Calculated properties

rhombohedral BaRhAs2 [R-3m] / DFT (PBEsol) (remark: without LO-TO splitting) / highest-frequency Γ mode without LO–TO splitting 210 cm⁻¹
tetragonal ordered AlAs0.75Sb0.25 [P-4m2] / r2SCAN meta-GGA (remark: without LO-TO splitting) / highest-frequency Γ mode without LO–TO splitting 380 cm⁻¹
Zr2Si3C5 [Imm2] / DFT (PBEsol) (remark: without LO-TO splitting) / highest-frequency Γ mode without LO–TO splitting 878 cm⁻¹
tetragonal CdP2 [I4122] / DFT (PBEsol) (remark: without LO-TO splitting) / highest-frequency Γ mode without LO–TO splitting 446 cm⁻¹ [lab value: CdP2 (P43212): highest zone-centre phonon = 465.7 cm⁻¹ (single crystal, infrared reflectance)]
β-MoGe2 [I4/mmm], +0.8% uniaxial strain along [001] / HSE06 hybrid DFT (remark: without LO-TO splitting) / highest-frequency Γ mode without LO–TO splitting 274 cm⁻¹
MoP [P-6m2], +2.25% shear strain between [11-20] and [1-100] / r2SCAN meta-GGA (remark: without LO-TO splitting) / highest-frequency Γ mode without LO–TO splitting 410 cm⁻¹ [lab value: unstrained MoP (P-6m2): highest zone-centre phonon = 409 cm⁻¹ (single crystal, Raman at room temperature)]
ZrAgAl [P-6m2], +1.5% uniaxial strain along [0001], other dimensions held / MACE-MPA-0 (machine-learned potential) (remark: without LO-TO splitting) / highest-frequency Γ mode without LO–TO splitting 287 cm⁻¹
tetragonal W2C [I4/mcm] / PET-OMat-S (machine-learned potential) (remark: without LO-TO splitting) / highest-frequency Γ mode without LO–TO splitting 610 cm⁻¹
ZrWSn2S8 [C2/m] / r2SCAN meta-GGA (remark: without LO-TO splitting) / highest-frequency Γ mode without LO–TO splitting 358 cm⁻¹
tetragonal BaMg2Cu2 [I4/mmm], with the lattice vectors of CaMg2Cu2 / r2SCAN meta-GGA (remark: without LO-TO splitting) / highest-frequency Γ mode without LO–TO splitting 301 cm⁻¹
D019 Fe3Sn [P63/mmc] / DFT (PBEsol) (remark: without LO-TO splitting) / highest-frequency Γ mode without LO–TO splitting 272 cm⁻¹
GaSb, [001]–[110] shear strain: +3.6% / PET-MAD-S 1.6 (machine-learned potential) (remark: without LO-TO splitting) / highest-frequency Γ mode without LO–TO splitting 226 cm⁻¹ [lab value: GaSb (F-43m): highest zone-centre phonon = 226 cm⁻¹ (by Raman scattering, on a bulk sample)]
In4AsPSb2 [Cm], +2.4% shear strain between [010] and [100] / DFT (PBEsol) (remark: without LO-TO splitting) / highest-frequency Γ mode without LO–TO splitting 299 cm⁻¹
cubic Ba2AlNbO6 [Fm-3m] / r2SCAN meta-GGA (remark: without LO-TO splitting) / highest-frequency Γ mode without LO–TO splitting 761 cm⁻¹
tetragonal K2InH5 [P4/mmm] / r2SCAN meta-GGA (remark: without LO-TO splitting) / highest-frequency Γ mode without LO–TO splitting 1436 cm⁻¹
Cs2BaCd2Se4 [C2/m], +2.4% uniaxial strain along [100] / DFT (PBEsol) (remark: without LO-TO splitting) / highest-frequency Γ mode without LO–TO splitting 192 cm⁻¹
tetragonal In3Sn [I4/mmm] / PET-OMat-S (machine-learned potential) (remark: without LO-TO splitting) / highest-frequency Γ mode without LO–TO splitting 100 cm⁻¹
stannite Cu2CdSiTe4 [I-42m] / DFT-LDA (remark: without LO-TO splitting) / highest-frequency Γ mode without LO–TO splitting 353 cm⁻¹
orthorhombic ordered Ba0.75Sr0.25HfO3 [Amm2], (001)-plane biaxial strain: +1.2% / DFT (PBEsol) (remark: without LO-TO splitting) / highest-frequency Γ mode without LO–TO splitting 797 cm⁻¹
monoclinic CsHS [P21/m] / DFT (PBEsol) (remark: without LO-TO splitting) / highest-frequency Γ mode without LO–TO splitting 2571 cm⁻¹
low quartz (SiO2), uniaxial strain ε = +1% along [0001] / r2SCAN meta-GGA (remark: without LO-TO splitting) / highest-frequency Γ mode without LO–TO splitting 1165 cm⁻¹ [lab value: unstrained SiO2 (P3221): highest zone-centre phonon = 1157 cm⁻¹ (1.5 K, infrared reflectivity fit)]
rhombohedral Rb2KAu3Bi2 [R-3m], under 1 GPa / HSE06 hybrid DFT (remark: without LO-TO splitting) / highest-frequency Γ mode without LO–TO splitting 161 cm⁻¹
β-MoB [Cmcm], (100)-plane biaxial strain: +3.6% / DFT (PBEsol) (remark: without LO-TO splitting) / highest-frequency Γ mode without LO–TO splitting 620 cm⁻¹
tetragonal Ca4ZnO5 [I4], [001]–[110] shear strain: +5.4% / DFT (PBEsol) (remark: without LO-TO splitting) / highest-frequency Γ mode without LO–TO splitting 440 cm⁻¹
tetragonal Pb6MgSe7 [I4/mmm], with the lattice vectors of Pb6CdSe7 / r2SCAN meta-GGA (remark: without LO-TO splitting) / highest-frequency Γ mode without LO–TO splitting 264 cm⁻¹
AgSc2AsSe2 [I-4m2], +3% uniaxial strain along [100], other dimensions held / DFT (PBEsol) (remark: without LO-TO splitting) / highest-frequency Γ mode without LO–TO splitting 257 cm⁻¹
tetragonal ordered InP0.25As0.5Sb0.25 [P-4m2] / GFN1-xTB (tight binding) (remark: without LO-TO splitting) / highest-frequency Γ mode without LO–TO splitting 326 cm⁻¹
Cs2AsF5 [I4mm] / DFT-LDA (remark: without LO-TO splitting) / highest-frequency Γ mode without LO–TO splitting 596 cm⁻¹
tetragonal Ba2SrRuO6 [I4/m], (001)-plane biaxial strain: -0.5% / r2SCAN meta-GGA (remark: not the ground state; without LO-TO splitting) / highest-frequency Γ mode without LO–TO splitting 740 cm⁻¹
trigonal ordered Hg0.375Cd0.625S0.625Se0.375 [P3m1] / r2SCAN meta-GGA (remark: without LO-TO splitting) / highest-frequency Γ mode without LO–TO splitting 287 cm⁻¹
3R-MoSe2 [R3m], ε = +1.5% along [1-100], all other strain components zero / HSE06+D3 (remark: without LO-TO splitting) / highest-frequency Γ mode without LO–TO splitting 368 cm⁻¹ [lab value: MoSe2 (bilayer, P63/mmc): highest zone-centre phonon = 354 cm⁻¹ (few layers, 2 layers, 4 K, near-resonant Raman)]
rhombohedral CuZn5 [R32] / HISS (remark: without LO-TO splitting) / highest-frequency Γ mode without LO–TO splitting 224 cm⁻¹